DFT results

With DFT-r2SCAN, we obtain for VCuO3 (Cmcm, orthorhombic) a total magnetic moment per atom of 0.00 μ_B/atom. Calculations on InAg6Gd (Fm-3m, cubic) with DFT-r2SCAN yield a maximum on-site magnetic moment of 7.18 Bohr magnetons, a J_s of 0.00 T, a magnitude of the spin polarisation of the Fermi-level density of states of 0.0 % and a ferromagnetic stabilization energy relative to the lowest competing magnetic order of -9 meV per magnetic atom. With r2SCAN+U, we obtain for RhFeF8 (C2/m, monoclinic) a total magnetic moment per atom of 0.00 μ_B/atom. With r2SCAN+rVV10, we obtain for Cm2Ti2O5S2 (I4/mmm, tetragonal) a mean atomic volume of 15.3 Å³ per atom. Calculations on Ga2Ni2MnTi (P6_3/mmc, hexagonal) with DFT-r2SCAN yield a maximum on-site magnetic moment of 3.37 Bohr magnetons, a J_s of 0.36 T, a magnitude of the spin polarisation of the Fermi-level density of states of 3 % and a ferromagnetic stabilization energy relative to the lowest competing magnetic order of 17 meV per magnetic atom. With r2SCAN+U+rVV10, we obtain for MoMn2O4 (C2/c, monoclinic) a calculated energy band gap of 1.20 eV. Calculations on MoSm2SiO8 (I-4m2, tetragonal) with a learned potential, quasi-harmonic to first order, on a structure that the potential relaxed and DFT didn't yield a mean linear thermal expansivity at 300 K calculated with a machine-learned force field (MLFF) of 1.2 ×10⁻⁶ K⁻¹, a MLIP-predicted mean CLTE, 300 K to 1000 K of 2.1 ×10⁻⁶ K⁻¹, a thermodynamic Grüneisen parameter at 300 K computed with a machine-learned interatomic potential of 0.22, a MLIP-predicted isochoric thermal pressure coefficient at 300 K of 0.48 MPa/K, a lattice thermal expansion coefficient (1/a)(da/dT) at 300 K with an ML potential of -1.7 ×10⁻⁶ K⁻¹ and an α_b (300 K, MLIP) of -1.7 ×10⁻⁶ K⁻¹. With PBEsol+DMFT at 600 K, paramagnetic, we obtain for calcite-type CrBO3 a largest single-axis instantaneous local moment from dynamical mean-field theory of 3.10 Bohr magnetons, a largest long-time local moment (z component, paramagnetic DMFT) of 3.0 Bohr magnetons and a DMFT band gap in the paramagnetic phase of 2.7 eV. With r2SCAN+U, we obtain for Pa4CoTm2O14 (C2/m, monoclinic) a shear modulus of elasticity of 76 GPa and a Young's modulus of elasticity of 204 GPa. Calculations on huntite-type GdFe3B4O12 with r2SCAN+U yield a total magnetic moment per atom of 0.00 μ_B/atom. With DFT-r2SCAN, we obtain for ZnPb2TeO6 (R-3, rhombohedral) a mean atomic volume of 12.9 Å³ per atom. With DFT-r2SCAN, we obtain for ErFeC2 (Amm2) a mean atomic volume of 11.9 Å³ per atom. Calculations on V5TlSe8 (Cm, monoclinic) with DFT-r2SCAN yield a m_net per magnetic atom (spins free to rotate) of 2.00 Bohr magnetons. With r2SCAN+rVV10, we obtain for LiCsCl2 (P3_221, trigonal) a volumetric mass density of 2.79 g cm⁻³, a formation energy ΔE_cp relative to the most competing phases of 17 meV atom⁻¹ and a cohesive energy E_c of 3.47 eV/atom. Calculations on Bi4TlBa4Na (I222, orthorhombic) with r2SCAN+rVV10 yield a volumetric mass density of 6.63 g cm⁻³, a formation energy ΔE_cp relative to the most competing phases of 49 meV atom⁻¹ and a cohesive energy E_c of 3.17 eV/atom. Calculations on PdMn3O8 (R-3m, rhombohedral) with spin-polarised G0W0@HSE06 (with PBE+U's spin-orbit coupling added) yield an energy separation between spin-up and spin-down conduction band minima from one-shot GW on HSE06 with spin-orbit interaction of 0.08 eV, a QP band gap E_g (G0W0/HSE06, with SOC) of 3.44 eV and an energy of the lowest unoccupied d state above the CBM (G0W0 on HSE06, with SOC) of 0.00 eV. With r2SCAN+rVV10, we obtain for BiAgCl4 (I4_1/a, tetragonal) an E_f of -1.01 eV/atom. With r2SCAN+rVV10, we obtain for GaZnLiP2 (P-4m2, tetragonal) a mean atomic volume of 17.2 Å³ per atom. With r2SCAN+U, we obtain for Fe3Cs4I5O24 (P2, monoclinic) a mean atomic volume of 14.9 Å³ per atom. Calculations on Ti3Co4Ge3 (Imm2) with DFT-r2SCAN yield a maximum on-site magnetic moment of 0.89 Bohr magnetons, a J_s of 0.00 T, a magnitude of the spin polarisation of the Fermi-level density of states of 0.0 % and a ferromagnetic stabilization energy relative to the lowest competing magnetic order of -15 meV per magnetic atom. Calculations on Au3Na (R-3m, rhombohedral) with DFT-r2SCAN yield a shear modulus of elasticity of 28 GPa and a Young's modulus of elasticity of 77 GPa. With a switching path (energies and Berry phases in r2SCAN+rVV10), we obtain for KCuF4 (Cmc21) a theoretical polarization switching field of 10.4 MV/cm. Calculations on AlKBr4 (Pnna, orthorhombic) with r2SCAN+rVV10 yield a mean atomic volume of 32.5 Å³ per atom. Calculations on Pt4Rh4Sb (Cmmm, orthorhombic) with DFT-r2SCAN (remark: the magnetic order is undecided) yield a total magnetic moment per atom of 0.00 μ_B/atom. Calculations on CuYSe2 (Pnma, orthorhombic) with DFT-r2SCAN yield a mean atomic volume of 23.5 Å³ per atom. Calculations on Na4FeO3 (C2/m) with DFT-r2SCAN yield a total magnetic moment per atom of 0.00 μ_B/atom. With DFT-PBE, we obtain for Mg2KSi2 (I4/mmm, tetragonal) a total magnetic moment per atom of 0.00 μ_B/atom. With DFT-r2SCAN, we obtain for hexagonal Mn5Si3 a maximum on-site magnetic moment of 3.25 Bohr magnetons, a J_s of 1.62 T, a magnitude of the spin polarisation of the Fermi-level density of states of 8 % and a ferromagnetic stabilization energy relative to the lowest competing magnetic order of 88 meV per magnetic atom. As measured, it has an ordered moment of 2.3 μB (for Mn, the largest of the sites' moments). With r2SCAN+rVV10, we obtain for MnSc2S4 (Fd-3m) a volumetric mass density of 3.07 g cm⁻³, a formation energy ΔE_cp relative to the most competing phases of -14 meV atom⁻¹ and a cohesive energy E_c of 5.37 eV/atom. In experiments on it, the density is 3.03 g/cm³ (spinel, X-ray density, X-ray diffraction). With r2SCANh, we obtain for CuPN2 (Pna21) an E_f of -0.29 eV/atom. Calculations on Cs2ZrO3 (Cmcm) with HSEsol yield a mean atomic volume of 20.9 Å³ per atom. With DFT-r2SCAN, we obtain for Rb2Na3N15 (P-1, triclinic) a formation energy ΔE_cp relative to the most competing phases of 19 meV atom⁻¹.